ordered Hf₀.₅Ti₀.₅N [No. 123], neutral nitrogen interstitial (Nᵢ), 32-atom supercell, referenced to the pure elements by PET-OMat-S (machine-learned potential) → formation enthalpy 2.46 eV
InAlBAs₃ [No. 156], neutral oxygen interstitial (Oᵢ), 24-atom supercell by PBE → largest displacement magnitude among host-lattice atoms 0.505 Å
thenardite (Na2SO4) [Fddd], Cd substituting for Na, 1 in 8 by r2SCAN → net spin magnetization integrated over the cell 0.999 μB, max. atomic spin moment m_s 0.387 μB
VReSi4 [C2/m], (100) surface, 15.4 Å film by r2SCAN → workfunction 4.59 eV
wurtzite InN [P63mc], Zr substituting for In, 1 in 18 by revPBE (remark: doubtful: it includes the strain energy of another functional's geometry) → energy of substitution -3.47 eV
WC-type niobium nitride, tantalum replacing niobium (Ta_Nb), sublattice concentration 1/18 by PBEsol → energy of substitution -0.02 eV
t-hafnium oxide(100) surface, t_film = 7.1 Å by PBEsol → surface energy σ 1.20 J m⁻²
ordered In₀.₅Ga₀.₅Se [No. 156] by LDA → calculated minimum direct energy gap 0.249 eV
zirconium disilicide [No. 70], neutral zirconium-site vacancy (V_Zr), 36-atom supercell by r2SCAN → density of states N(E) averaged over approximately E_F ± 0.4 eV 0.373 states/eV per atom
anatase titanium dioxide(110) surface [No. 141], t_film = 4.0 Å by PBEsol+U → conduction band minimum below the vacuum level 3.66 eV [measured: TiO2 (anatase, I41/amd): electron affinity 3.9 eV]
Al₄Te₂SeS [No. 156], germanium replacing aluminum (Ge_Al) (site 2 of 4), sublattice concentration 1/16 by PBEsol (remark: doubtful: it includes the strain energy of another functional's geometry) → energy of substitution 1.50 eV
MgAl2O4 spinel [Fd-3m] by PBE → volume 9.8 Å³/atom [measured: volume 9.87 Å³/atom (diffraction)]